Simulation summary

PBEsol predicts that AgCu (P4/mmm) has a cell volume per atom of 14.0 Å³ per atom.
Measurements on unstrained CuInS2 (chalcopyrite, I-42d) find a density of 4.75 g/cm³. Measurements on unstrained CuInS2 (P-4m2) find a = 3.932, c = 5.498 Å (single crystal, single-crystal X-ray diffraction). HSE06 predicts that CuAu-ordered CuInS<sub>2</sub> (P-4m2) ((001) plane strained biaxially by +1.6%) has a lattice parameter a of 4.007 Å, a c of 5.407 Å, a density of 4.638 g/cm³, an average distance from each atom to its closest neighbor of 2.385 Å, a shortest S–neighbor distance in the first coordination shell of 2.352 Å and a first-shell S bond distance (max.) of 2.486 Å.
SevenNet-0 (machine-learned potential) gives TiGaF<sub>6</sub> (R-3) an E<sub>f</sub> of -2.94 eV per atom.
PBEsol gives Cu3AuAg2Zn8 (Pm) a theoretical energy band gap of 0.00 eV.
PBEsol gives ordered Ge<sub>0.875</sub>Si<sub>0.125</sub> (P-4m2) (ε_[100] = +1%, uniaxial) (remark: without LO-TO splitting) a highest Γ-point phonon frequency of 384 cm-1.
HSE06 predicts that Sn<sub>2</sub>Mg<sub>2</sub>SSe<sub>3</sub> (P3m1) has a density of 3.766 g/cm³, an average distance from each atom to its closest neighbor of 2.621 Å, a lattice parameter a of 4.098 Å, a c of 16.83 Å and a mean radius of the first coordination shell around the tin site of 2.887 Å.
r²SCAN predicts that NiVO<sub>4</sub> (Imma) ((001) plane strained biaxially by -1.2%) has a first-shell Ni bond distance (max.) of 2.092 Å and a (001) out-of-plane strain of 0.733 %.
r²SCAN gives In<sub>2</sub>Se (C2/m) (at a pressure of 4 GPa) a cell volume per atom of 24.9 Å³ per atom.
r2SCAN+rVV10 gives Pb<sub>5</sub>SnS<sub>5</sub>Te (P3m1) ((0001) plane strained biaxially by -1.5%) a ΔE vs. the undeformed cell of 2.870 meV/atom and an average of the two in-plane principal stresses (tension taken as positive) of -1.034 GPa.
PBEsol predicts that Ba2BiTaO6 (C2/m) (-3% biaxial strain in the (010) plane) (remark: doubtful: two programs disagree under PBEsol) has a ΔE vs. the undeformed cell of 23.83 meV/atom.
r²SCAN gives Ta<sub>11</sub>Cr (Cmmm) ((001) plane strained biaxially by +2.4%) a cell volume per atom of 17.9 Å³ per atom.
PET-OMat-S (machine-learned potential) gives MoFeGa (I4mm) a minimum optical phonon frequency ω<sub>min</sub> at the Γ point (imaginary modes negative) of 175.6 cm-1.